Simulation summary

Within PBE+rVV10L, a sheet of TaZrTiS6 is found to have a DOS within ~0.2 eV of EF of 0.430 states/eV per atom.

Ti2TaAl3 (space group Pmmm) (+3% biaxial strain in the (100) plane) was studied in DFT (PBEsol), where its DOS within ~0.2 eV of EF equals 0.714 states/eV per atom, its elastic strain energy equals 23.59 meV atom⁻¹ and its average in-plane stress (tensile positive) equals 7.693 GPa.

ScMg (space group Pm-3m, no. 221) was studied in DFT (PBEsol), where its DOS within ~0.2 eV of EF equals 1.217 states/eV per atom and its mean magnitude of the group velocity on the Fermi surface equals 3.154 10⁵ m/s.

tungsten carbide (space group P63mc, no. 186) (constrained to the WN lattice) was studied in DFT (r2SCAN) (remark: doubtful), where its DOS within ~0.2 eV of EF equals 0.208 states/eV per atom.

Mo2WHfN4 (space group P2/m, no. 10) (pressure: 4 GPa) was studied in DFT (PBE), where its DOS within ~0.2 eV of EF equals 0.445 states/eV per atom.

NiAs-type PtSb (space group P63/mmc) (-1% biaxial strain in the (0001) plane) was studied in DFT (PBE), where its DOS within ~0.2 eV of EF equals 0.493 states/eV per atom, its mean magnitude of the group velocity on the Fermi surface equals 7.140 10⁵ m/s, its elastic strain energy equals 2.056 meV atom⁻¹ and its average in-plane stress (tensile positive) equals -1.713 GPa.

Ge2SiC (space group P-4m2, no. 115) ((100)-plane biaxial strain: +2%, cell clamped out of plane) was studied in PBEsol+D3(BJ), where its DOS within ~0.2 eV of EF equals 0.069 states/eV per atom.

Ge9Sn (space group Imm2, no. 44) was studied in GFN1-xTB (tight binding), where its DOS within ~0.2 eV of EF equals 0.027 states/eV per atom, its Voigt–Reuss–Hill shear modulus equals 31.44 GPa and its VRH-averaged elastic modulus E equals 81.90 GPa.

1T-niobium diselenide (space group P-3m1, no. 164) was studied in DFT (PBE), where its DOS within ~0.2 eV of EF equals 0.639 states/eV per atom and its mean magnitude of the group velocity on the Fermi surface equals 4.338 10⁵ m/s.

Ir3NiSi4 (space group R3) was studied in DFT (PBEsol), where its DOS within ~0.2 eV of EF equals 0.285 states/eV per atom.

A sheet of LuLaTe6 (+0.75% biaxial strain in its plane) was studied in DFT (PBEsol) (remark: doubtful), where its DOS within ~0.2 eV of EF equals 0.283 states/eV per atom.

B2 RuNb was studied in AM05, where its DOS within ~0.2 eV of EF equals 1.525 states/eV per atom and its mean magnitude of the group velocity on the Fermi surface equals 3.308 10⁵ m/s.

Experiment gives MnN (theta-MnN, tetragonally distorted NaCl type, I4/mmm) an ordered moment of 3.3 μB (for Mn, 300 K, neutron powder diffraction). manganese mononitride (space group P63/mmc, no. 194) was studied in DFT (PBE) (remark: not the ground state), where its DOS within ~0.2 eV of EF equals 0.766 states/eV per atom, its mean magnitude of the group velocity on the Fermi surface equals 2.357 10⁵ m/s, its electron spin polarization in an energy window around EF equals -16.61 %, its highest spin magnetic moment among all atomic sites equals 2.105 μB and its energy relative to wurtzite equals -20.58 meV atom⁻¹.

Within DFT (PBE), Hg2Ca3 (space group P4/mbm, no. 127) is found to have a DOS within ~0.2 eV of EF of 0.814 states/eV per atom.

GaBNSb (space group Pmn21) was studied in MS2, where its DOS within ~0.2 eV of EF equals 0.080 states/eV per atom.

Within r2SCAN+D4, SbGaNP (space group Pm, no. 6) (-0.75% uniaxial deformation along [001]) is found to have a DOS within ~0.2 eV of EF of 0.094 states/eV per atom.

Within DFT (PBE), AlInMn (space group Fmmm, no. 69) (-2.4% (010) biaxial strain) is found to have a DOS within ~0.2 eV of EF of 0.610 states/eV per atom, an electron spin polarization in an energy window around EF of -9.12 % and a highest spin magnetic moment among all atomic sites of 2.132 μB.

TaZrSi2 (space group Pmmm, no. 47) was studied in DFT-LDA, where its DOS within ~0.2 eV of EF equals 0.530 states/eV per atom and its mean magnitude of the group velocity on the Fermi surface equals 5.623 10⁵ m/s.

Within WC, HgCdO2 (space group P4/mmm, no. 123) is found to have a DOS within ~0.2 eV of EF of 0.181 states/eV per atom and a mean magnitude of the group velocity on the Fermi surface of 3.594 10⁵ m/s.

MoV3O6 (space group R3, no. 146) was studied in SCAN, where its DOS within ~0.2 eV of EF equals 0.614 states/eV per atom, its electron spin polarization in an energy window around EF equals 39.79 % and its highest spin magnetic moment among all atomic sites equals 1.786 μB.

PdFe (space group Pm-3m) was studied in DFT (PBE) (remark: not the ground state), where its DOS within ~0.2 eV of EF equals 1.435 states/eV per atom, its mean magnitude of the group velocity on the Fermi surface equals 2.785 10⁵ m/s, its electron spin polarization in an energy window around EF equals -83.27 %, its c11 equals 117.4 GPa, its c12 equals 174.9 GPa and its c44 equals 63.95 GPa.

AlW (space group Imma, no. 74) was studied in DFT (PBE), where its DOS within ~0.2 eV of EF equals 0.568 states/eV per atom.

Within DFT (r2SCAN), CaSnO2Se (space group Amm2) (remark: doubtful) is found to have a DOS within ~0.2 eV of EF of 0.034 states/eV per atom.

ZnCd2O3 (space group Immm, no. 71) was studied in DFT (PBE) (remark: doubtful), where its DOS within ~0.2 eV of EF equals 0.029 states/eV per atom.